{"compound": "1T-HfS₂", "space_group": "P3̄m1", "system": "ε_[0001] = -2%, uniaxial", "method": "vdW-DF-C09", "cell volume per atom [Å3/atom]": 21.1}
{"compound": "TaNbCo₃Al₃", "space_group": "P4mm", "system": "biaxially strained by +2% in the (001) plane", "method": "MACE-MPA-0 (machine-learned potential)", "cell volume per atom [Å3/atom]": 14.1}
{"compound": "In₄BP₂Sb₃", "space_group": "C2", "method": "PET-OMat-S (machine-learned potential)", "cell volume per atom [Å3/atom]": 23.7}
{"compound": "CuGaF₄", "space_group": "P4̄3m", "system": "under 4 GPa pressure", "method": "rev-vdW-DF2", "cell volume per atom [Å3/atom]": 14.0}
{"compound": "RbPbI₃", "space_group": "R3̄c", "method": "r²SCAN+SOC", "cell volume per atom [Å3/atom]": 48.0}
{"compound": "Sc₆WO₁₂", "space_group": "R3̄", "expt.": "volume 11.66 Å³/atom (diffraction)", "method": "DFT (PBEsol)", "cell volume per atom [Å3/atom]": 11.2}
{"compound": "Pb₅MgSeTe₅", "space_group": "P3m1", "method": "PET-OMAD-S (machine-learned potential)", "cell volume per atom [Å3/atom]": 31.2}
{"compound": "In₃GaAl₃P₇", "space_group": "R3m", "system": "biaxially strained by +2% in the (0001) plane", "method": "DFT (PBEsol)", "cell volume per atom [Å3/atom]": 23.1}
{"compound": "Li₅AgCu", "space_group": "Imm2", "method": "MACE-MPA-0 (machine-learned potential)", "cell volume per atom [Å3/atom]": 16.2}
{"compound": "HfNb₃Mo₂Ge₄", "space_group": "Amm2", "method": "PET-OMat-S (machine-learned potential)", "cell volume per atom [Å3/atom]": 16.8}
{"compound": "Mg3Zn2Se2Te3", "space_group": "Imm2", "method": "DFT (PBEsol)", "cell volume per atom [Å3/atom]": 28.5}
{"compound": "BaMgAg₂V₂O₈", "space_group": "P3̄", "method": "DFT (r2SCAN)", "cell volume per atom [Å3/atom]": 13.5}
{"compound": "Sr₄CaCd", "space_group": "P4/mmm", "method": "HSEsol", "cell volume per atom [Å3/atom]": 44.9}
{"compound": "Ti₄Co₂LiIn₄", "space_group": "P2/m", "method": "DFT (PBEsol)", "cell volume per atom [Å3/atom]": 17.1}
{"compound": "Sb₄TeSe₃Br₄", "space_group": "P3m1", "method": "DFT (LDA)", "cell volume per atom [Å3/atom]": 29.0}
{"compound": "Cd4MgHgSe4Te2", "space_group": "Pmm2", "system": "at 6 GPa", "method": "hybrid DFT (HSE06)", "cell volume per atom [Å3/atom]": 27.7}
{"compound": "BaFe4O7", "space_group": "P63/m", "system": "+0.75% uniaxial strain along [1-100]", "expt.": "unstrained BaFe4O7 (P63/m): volume 13.27 Å³/atom (diffraction)", "method": "DFT (PBEsol)", "remark": "not the ground state; doubtful", "cell volume per atom [Å3/atom]": 12.2}
{"compound": "CdAt2", "space_group": "R-3m", "method": "DFT (LDA)", "cell volume per atom [Å3/atom]": 37.1}
{"compound": "Co₃RhNi₂", "space_group": "P3m1", "method": "MACE-MPA-0 (machine-learned potential)", "cell volume per atom [Å3/atom]": 11.7}
{"compound": "TiNbCo₄", "space_group": "P4₁22", "method": "PET-OMat-S (machine-learned potential)", "cell volume per atom [Å3/atom]": 12.4}
{"compound": "SrCaPtCuAl₄", "space_group": "C2", "system": "C2 ordered phase", "method": "PET-OMAD-S (machine-learned potential)", "cell volume per atom [Å3/atom]": 20.3}
{"compound": "S", "space_group": "P2₁/c", "expt.": "S (Fddd): volume 25.76 Å³/atom (298 K, diffraction)", "method": "r²SCAN+D3(BJ)", "cell volume per atom [Å3/atom]": 25.2}
{"compound": "Ta₂TiSi₂C₅", "space_group": "P3m1", "system": "under 15 GPa pressure", "method": "OFR2", "cell volume per atom [Å3/atom]": 11.6}
{"compound": "LaCoGe", "space_group": "P4/nmm", "expt.": "volume 20.60 Å³/atom (diffraction)", "method": "DFT (LDA)", "cell volume per atom [Å3/atom]": 19.2}